First-principles data

## moschelite (HgI), +0.75% [100] uniaxial strain
rev-vdW-DF2 results
strain energy: 0.008 meV per atom
uniaxial stress σ (positive in tension): -0.021 GPa

## rhombohedral hafnium zirconium aluminum germanide Hf₃Zr₃AlGe (space group R3̄)
LDA results
theoretical bandgap energy: 0.00 eV

## B2 AlCo (space group Pm3̄m), -1% [111] uniaxial strain
RPBE results
theoretical bandgap energy: 0.00 eV
lab value: unstrained AlCo (Pm-3m): band gap = 0 eV (metallic, no gap)

## monoclinic calcium lanthanum palladium arsenide CaLaPd₄As₄ (space group C2/m)
PBEsol results
V/N: 18.8 Å^3/atom

## monoclinic AlB₃N₄ (space group C2/m), -1% (001) biaxial strain
rVV10 results
remark: doubtful: the cell may not be fully relaxed
c lattice constant: 6.689 Å
ρ: 2.622 g cm⁻³
relative change in the (001) interplanar spacing: 0.076 %

## BiSbS3, sheet, +1.5% uniaxial strain in its plane, at right angles to a shortest lattice vector
PBE results
remark: doubtful
ionisation energy: 6.11 eV

## orthorhombic intermetallic IrCu₂Al₃ (space group Fmm2)
MACE-MPA-0 (machine-learned potential) results
V/N: 14.0 Å^3/atom

## PbSi2C3 (space group P63mc), +1.5% biaxial strain in the (11-20) plane
PBEsol results
relative change in the (112̄0) interplanar spacing: -0.600 %

## monoclinic indium gallium aluminum arsenide In₃Ga₂AlAs₆ (space group Cm), lattice parameters set to In₃Ga₂AlSb₆ values
r2SCAN results
mean nearest-neighbour (NN) spacing: 2.709 Å
mean bond length between the As site and its 4 nearest neighbours: 2.752 Å

## Y2ScAlN4 (space group P4mm)
r2SCAN results
remark: without LO-TO splitting
maximum zone-center phonon frequency (no LO-TO splitting): 817 cm-1

## BiSb3Te6 (space group R3m), +0.5% uniaxial strain along [1-100]
PBE+D3(BJ) results
lattice parameter a: 4.315 Å
c lattice constant: 59.82 Å
ρ: 6.942 g cm⁻³
mean nearest-neighbour (NN) spacing: 3.049 Å
minimum first-shell distance around Bi: 3.060 Å
d_max from Bi to its first coordination shell: 3.232 Å

## Se3Cl2 (space group P21/c), -1.2% uniaxial strain along [100]
r²SCAN+D3(BJ) results
lattice parameter a: 6.881 Å
b-axis lattice constant: 7.961 Å
c lattice constant: 10.83 Å
ρ: 3.932 g cm⁻³
mean nearest-neighbour (NN) spacing: 2.301 Å
minimum first-shell distance around Se: 2.222 Å

## rhombohedral Pb₂SSe (space group R3̄m)
AM05 results
formation energy per atom: -0.62 eV atom⁻¹

## rhombohedral magnesium iodide MgI₂ (space group R3̄m), -1.6% (0001) biaxial strain
vdW-DF results
remark: without LO-TO splitting
maximum zone-center phonon frequency (no LO-TO splitting): 280 cm-1

## orthorhombic intermetallic PdZnPb₈ (space group C222)
PBEsol results
remark: doubtful: the k-mesh, or the interpolation on it, may be too coarse
average DOS within approximately ±0.2 eV of the Fermi level: 0.520 states/eV per atom

## rhombohedral sodium bismuth niobium oxide Na₂BiNbO₆ (space group R3)
PBEsol results
Hill shear modulus: 66.92 GPa
E_Hill: 170.6 GPa
c11: 230.2 GPa
c12: 70.21 GPa
c13: 88.52 GPa

## tetragonal Zr₂GeSiO₈ (space group I4̄), -2% (100) biaxial strain
PBE results
theoretical direct gap E_g,dir: 4.119 eV

## hexagonal thulium manganese tin germanide TmMn₆Sn₄Ge₂ (space group P6/mmm)
PBE results
V/N: 16.5 Å^3/atom

## trigonal ZrTaCN (space group P3m1)
LDA results
average DOS within approximately ±0.2 eV of the Fermi level: 0.697 states/eV per atom
⟨v_F⟩: 2.967 10⁵ m/s

## trigonal lutetium indium nitride LuInN₂ (space group P3m1), lattice parameters set to ScInN₂ values
LDA results
min. optical phonon freq. at Γ (imag. as negative): 84.80 cm-1
one-third of the trace of the high-frequency dielectric tensor: 6.608
isotropically averaged refractive index n(λ → ∞): 2.571

## Mg3IrFeO6 (space group R-3c)
PBE+U results
formation energy per atom: -1.95 eV atom⁻¹

## Sb2Te3 (space group R-3m), -1.5% biaxial strain in the (0001) plane
MACE-MPA-0+D3(BJ) (machine-learned potential) results
V/N: 31.2 Å^3/atom
lab value: unstrained Sb2Te3 (R-3m): volume = 31.97 Å³/atom (302 K, diffraction)

## rhombohedral chromium cadmium telluride CrCdTe₂ (space group R3m), lattice parameters set to CrMnTe₂ values
PBE results
mean nearest-neighbour (NN) spacing: 2.700 Å
mean bond length between the Cd site and its 4 nearest neighbours: 2.795 Å

## orthorhombic lithium silver fluoride LiAgF₂ (space group Pmn2₁)
r2SCAN results
theoretical direct gap E_g,dir: 2.120 eV